DFT (r2SCAN) gives a (101) slab of Zn₂MgSe₃ in Cc, no. 9 a surface energy of 0.46 J/m^2.
In experiments on Ga2S3 (Cc), the volume is 21.34 Å³/atom (294 K, diffraction). r2SCAN+rVV10 predicts that Ga₂S₃ in Cmc2₁, no. 36 (nonmagnetic calculation) has an average volume per atom of 21.6 Å³ per atom.
r2SCAN+U+rVV10 predicts that FeGeF₇ in C222₁, no. 20 has a total magnetic moment per atom of 0.00 μB per atom.
r2SCAN+rVV10 gives LaNdMn2As2Te2 in P21/m (remark: 4f moments left out) a total magnetic moment per atom of 0.00 μB per atom.
DFT (r2SCAN) predicts that GdTi4Fe5 in P4/mmm has a total magnetic moment per atom of 0.24 μB per atom.
r2SCAN+rVV10 gives Hg₂Cu₂O₅ in I4₁/a, no. 88 a density of 8.69 g cm⁻³, a decomposition energy (negative if stable) of 137 meV atom⁻¹ and a cohesive energy of 3.11 eV atom⁻¹.
DFT (r2SCAN) predicts that IrBaP in P2₁3, no. 198 has a total magnetic moment per atom of 0.00 μB per atom.
r2SCAN+U gives CuCl₂ in I4₁/a, no. 88 an energy of the lowest non-altermagnetic order relative to the lowest altermagnetic order of -8.2 meV per magnetic atom.
r2SCAN+rVV10 predicts that TlSbTe₂ in R3̄m, no. 166 has a formation energy from the elements of -0.20 eV atom⁻¹.
DFT (r2SCAN) predicts that Ni₂C in R3̄m, no. 166 has a formation energy from the elements of 0.06 eV atom⁻¹.
DFT (r2SCAN) gives GeRuO₄ in P2₁2₁2, no. 18 an average volume per atom of 9.8 Å³ per atom.
rev-vdW-DF2 predicts that InAcTeSe in I4̄m2, no. 119 has a calculated smallest direct band-gap energy Eg,dir of 0.83 eV.
DFT (r2SCAN) gives AuAg₂F₆ in P4₂/m, no. 84 a total magnetic moment per atom of 0.00 μB per atom.
r2SCAN+rVV10 gives Bi₂Cu₄O in P1, no. 1 a formation energy from the elements of -0.27 eV atom⁻¹.
r2SCAN+U gives FeF3 in P2221 a total magnetic moment per atom of 0.00 μB per atom.
r2SCAN+rVV10 predicts that BaIn2BiSb in Pnma has a density of 6.82 g cm⁻³, a decomposition energy (negative if stable) of -23 meV atom⁻¹ and a cohesive energy of 3.19 eV atom⁻¹.